DFT results

crystal, space group, system, theory, remark, result, measured
Fe2AsSb, "Amm2, No. 38", -, DFT (PBEsol), -, theoretical band-gap energy 0.0 eV, -
Gd2Zn17, "R-3m, No. 166", -, SevenNet-0 (machine-learned potential), -, atomic volume 16 A^3/atom, volume = 16.19 Å³/atom (diffraction)
Zr4S5Se3, -, "ultrathin sheet, +3.2% biaxial strain in its plane", RPBE, -, ionization energy 6.0 eV, -
3C-SiC, -, -, DFT (PBE), -, isotropic shear modulus μ (Hill approximation) 191.7 GPa; polycrystalline Young's modulus (Hill) 442.6 GPa; C11 389.7 GPa; C12 125.2 GPa; C44 245.9 GPa, "shear modulus = 168.3 GPa (β, cubic), Young's modulus = 440 GPa (polycrystal, CVD, over 99.99% dense), C11 = 390 GPa (cubic), C12 = 142 GPa (cubic), C44 = 256 GPa (zinc blende (3C, beta), quoted earlier experiment)"
HfTi3Se8, Cm, -, DFT (PBEsol), -, heat of formation -1.0 eV per atom, -
w-BN, P63mc, -1% biaxial strain in the (11-20) plane, DFT (PBEsol), -, "total energy per atom referenced to zero strain 4.097 meV atom⁻¹; average in-plane normal stress (+ tensile, − compressive) -10.82 GPa", -
PtPb4, "Ccce, No. 68", on the lattice of PtSn4, rVV10, -, theoretical band-gap energy 0.0 eV, "unstrained PtPb4 (tetragonal, related to C16, P4/nbm): band gap = 0 eV (a metal, no gap)"
GaAlO3, "Cm, No. 8", -1.6% biaxial strain in the (001) plane, DFT (PBE), -, atomic volume 10 A^3/atom, -
LuMn6Sn4Ge2, "P6/mmm, No. 191", -, DFT (PBEsol), -, magnetic moment per atom 0.9 Bohr magnetons per atom, -
Mn3AgZn2, "Cmmm, No. 65", -, MACE-MPA-0 (machine-learned potential), -, frequency of the lowest Γ-point optical mode (negative values denote imaginary frequencies) 99.74 cm^-1, -
NaCl-type CeO, -, -, DFT (PBEsol), doubtful, density of states within about 0.2 eV of the Fermi energy 1.254 states/eV per atom, -
altaite (PbTe), -, -, DFT-LDA, -, B_0 49 GPa, "bulk modulus = 45.6 GPa (rock salt, 0 K, ultrasonic wave velocity in single crystal)"
LiGaAsCl, "I2_12_12_1, No. 24", at 6 GPa, DFT (PBEsol), -, "theoretical direct gap E_g,dir 0.904 eV", -
AgPb, "Pm-3m, No. 221", -, r2SCAN meta-GGA, -, density of states within about 0.2 eV of the Fermi energy 0.332 states/eV per atom; ⟨v_F⟩ 11.81 10⁵ m/s; isotropic shear modulus μ (Hill approximation) 6.20 GPa; polycrystalline Young's modulus (Hill) 17.98 GPa; C11 64.60 GPa; C12 59.45 GPa, -
Bi2FeAlO6, P4/mmm, at 3 GPa, PBE+U, doubtful, magnetic moment per atom 0.5 Bohr magnetons per atom, -
PbFe2O4, "Ama2, No. 40", -, DFT (PBE), not the ground state, magnetic moment per atom 1.4 Bohr magnetons per atom, -